r2SCAN run on BaCrS2 (P4/nmm) finished: calculated largest energy gap near the Fermi level = 0.394 eV, calculated occupied-unoccupied gap = 0.394 eV
PBEsol run on CZTSe (I-42m), point defect Cd_Cu, on 1 of 8 sublattice sites finished: calculated largest energy gap near the Fermi level = 0.245 eV, calculated occupied-unoccupied gap = 0.000 eV; vs measured: undoped Cu2ZnSnSe4 (I-4): band gap 1.04 eV
r2SCAN run on barium nickelate (P6_3mc), point defect Mo_Ni, on 1 of 6 sublattice sites finished: calculated largest energy gap near the Fermi level = 1.224 eV, calculated occupied-unoccupied gap = 1.224 eV
r²SCAN0 run on stannite copper cadmium germanium selenide (I-42m), point defect Ru_Cu, 10% Ru-doped finished: calculated largest energy gap near the Fermi level = 1.404 eV, calculated occupied-unoccupied gap = 1.404 eV, total spin magnetic moment of the cell = 2.998 μ_B, largest atomic spin magnetic moment = 2.221 μ_B; vs measured: undoped Cu2CdGeSe4 (stannite, I-42m): band gap 1.29 eV (300 K, indirect)
HISS run on Y3O4Cl (Cmcm) finished: calculated largest energy gap near the Fermi level = 6.457 eV, calculated occupied-unoccupied gap = 6.457 eV
PBEsol run on BaMgBiH (P3m1), point defect V_Bi[0], 32 atoms per supercell (remark: doubtful) finished: calculated largest energy gap near the Fermi level = 0.589 eV
HSE06 run on In4Al4P7As (P2), point defect S_P (site 3 of 5), on 1 of 14 sublattice sites finished: calculated largest energy gap near the Fermi level = 1.944 eV, calculated occupied-unoccupied gap = 0.000 eV
HSE06 run on Mg2Cd2ZnTe5 (Cm) finished: calculated largest energy gap near the Fermi level = 1.957 eV, calculated occupied-unoccupied gap = 1.957 eV
HSE06 run on CuAu-type copper indium sulfide finished: calculated largest energy gap near the Fermi level = 1.162 eV, calculated occupied-unoccupied gap = 1.162 eV; vs measured: CuInS2 (tetragonal, I-42d): band gap 1.5 eV (direct)
CAM-B3LYP run on wurtzite cadmium sulfide, point defect Ti_Cd, 5.56% Ti-doped (remark: doubtful) finished: calculated largest energy gap near the Fermi level = 3.476 eV, calculated occupied-unoccupied gap = 3.476 eV, total spin magnetic moment of the cell = 2 μ_B; vs measured: undoped CdS (P63mc): band gap 2.58 eV (at 1.3 K)
BEEF-vdW run on NiBi2F8, neutral Bi vacancy in a sheet, 33-atom cell (remark: doubtful) finished: calculated largest energy gap near the Fermi level = 0.828 eV
HSE06 run on zinc silicate-V, point defect Cu_Zn (site 2 of 3), on 1 of 8 sublattice sites finished: calculated largest energy gap near the Fermi level = 3.469 eV, calculated occupied-unoccupied gap = 3.469 eV, total spin magnetic moment of the cell = 1 μ_B, largest atomic spin magnetic moment = 0.778 μ_B; vs measured: undoped Zn2SiO4 (willemite, R-3): band gap 5.4 eV
r²SCAN+SOC run on digallium pentatelluride (I4/m) finished: calculated largest energy gap near the Fermi level = 1.221 eV, calculated occupied-unoccupied gap = 1.221 eV; vs measured: Ga2Te5 (I4/m): smallest direct gap 1.36 eV (film, optical absorption corrected for scattering)
HSE06 run on Ag2ZnSiO4 (Pc), Na substituting for Ag (site 2 of 2), 1 in 8 finished: calculated largest energy gap near the Fermi level = 2.403 eV, calculated occupied-unoccupied gap = 2.403 eV
DD-r²SCANH run on Mg2OS (Pmmn), neutral S interstitial, 32-atom cell finished: calculated largest energy gap near the Fermi level = 5.171 eV, calculated occupied-unoccupied gap = 5.171 eV
r2SCAN run on CdSn3O4 (P2_1/m) finished: calculated largest energy gap near the Fermi level = 0.224 eV, calculated occupied-unoccupied gap = 0.224 eV
HSE06 run on Cs2Al2As2O9 (P-1), point defect Sb_As, on 1 of 4 sublattice sites finished: calculated largest energy gap near the Fermi level = 5.271 eV, calculated occupied-unoccupied gap = 5.271 eV
HSE06 run on monoclinic gallium(III) sulfide (Cc) finished: calculated largest energy gap near the Fermi level = 2.931 eV, calculated occupied-unoccupied gap = 2.931 eV; vs measured: optical gap 3.44 eV (α, monoclinic)
optB88-vdW run on InAl4PAs4 (Imm2), neutral H interstitial, 50-atom cell finished: calculated largest energy gap near the Fermi level = 1.326 eV, calculated occupied-unoccupied gap = 0.000 eV
HSE06 run on HgN2 (C2/m), In substituting for Hg, 1 in 12 finished: calculated largest energy gap near the Fermi level = 0.527 eV, calculated occupied-unoccupied gap = 0.000 eV
PBEsol run on Ga2Al3AsSb4 (P1) finished: calculated largest energy gap near the Fermi level = 0.404 eV, calculated occupied-unoccupied gap = 0.404 eV
HSE06 run on Cs3KS2 (P-4m2), point defect Sr_Cs (site 2 of 3), on 1 of 12 sublattice sites finished: calculated largest energy gap near the Fermi level = 2.190 eV, total spin magnetic moment of the cell = 1 μ_B, largest atomic spin magnetic moment = 0.008 μ_B
PBEsol run on K2ScTlI6 (R3), point defect Te_I (site 2 of 2), on 1 of 24 sublattice sites finished: calculated largest energy gap near the Fermi level = 1.205 eV, calculated occupied-unoccupied gap = 0.385 eV
PBEsol run on Ge2Si (C222_1), point defect Ge_Si[0], 24 atoms per supercell finished: calculated largest energy gap near the Fermi level = 0.648 eV, calculated occupied-unoccupied gap = 0.648 eV